Computed values

ordered K₀.₅Na₀.₅GeAs, thin (11-20)-oriented layer, thickness of about 8 Å, with substitution of the outermost Na by Ag by GGA-PBEsol (remark: doubtful: the cells may differ in a second way, such as a distortion that only some of them made, so their differences needn't come from the stated change) => ionization potential 3.42 eV
ceria (CeO₂), (111)-oriented surface, 15.6 Å thick layer by HSE => calculated Eg^dir 3.670 eV; vs experiment: bulk CeO2 (cubic fluorite, Fm-3m): smallest direct gap = 3.27 eV (powder, UV-vis absorption)
Sc2MoSi2 in P4/mbm, (100) surface, 13.3 Å film by DFT-LDA => DOS within ~0.2 eV of EF 0.806 states/eV per atom
NiPd₂ in I4/mmm, (001)-oriented surface, 16.3 Å thick layer by GGA-PBEsol => mean distance to the closest neighbouring atom 2.561 Å, slab thickness d between the centres of the outermost atoms 14.26 Å, minimum nearest-neighbour distance 2.547 Å
In₅N₂AsSb₂ in Cm, (010)-oriented surface, 4.0 Å thick layer by GGA-PBEsol => ionization potential 5.10 eV
HfBa₂Se₄ in I4/mmm, (100)-oriented surface, 5.1 Å thick layer by GGA-PBEsol => surface energy γ 0.32 J m-2
ScTe₄ in P4/mcc by HISS+SOC => DOS within ~0.2 eV of EF 0.282 states/eV per atom
Zn₂Cu₂Sr₃Sb₄ in P-3m1 by optB88-vdW => calculated HOMO-LUMO gap 0.000 eV
Cu₇Pd₃ in C2/m, (100)-oriented surface, 19.3 Å thick layer by HSE => DOS within ~0.2 eV of EF 0.195 states/eV per atom
TiPt8 in I4/mmm, Au substituting for Pt (next to 11 Pt and 1 Ti), 6.25% Au by HSE => DOS within ~0.4 eV of EF 0.630 states/eV per atom
Ni₂Ti₃ in P4/mmm by r²SCAN => formation enthalpy -0.28 eV per atom
PdGeBi in C2/m, (100) surface, 8.8 Å film by GGA-PBEsol => DOS within ~0.2 eV of EF 0.408 states/eV per atom
W₂NCl₈ in P-1, F incorporated on the Cl sublattice (site 4 of 4), on 1 of 24 sublattice sites by DFT-LDA => DOS within ~0.4 eV of EF 0.587 states/eV per atom
AlIr₃V₂ in P4/mmm, Ge incorporated on the Al sublattice, on 1 of 4 sublattice sites by GGA-PBEsol => DOS within ~0.4 eV of EF 0.762 states/eV per atom
Ga₂PdPtCa in I-4m2, neutral Ca vacancy, supercell size: 25 atoms by r²SCAN => DOS within ~0.4 eV of EF 0.442 states/eV per atom
In₂Mg₆N in Fm-3m by HSE => calculated band-gap energy 0.00 eV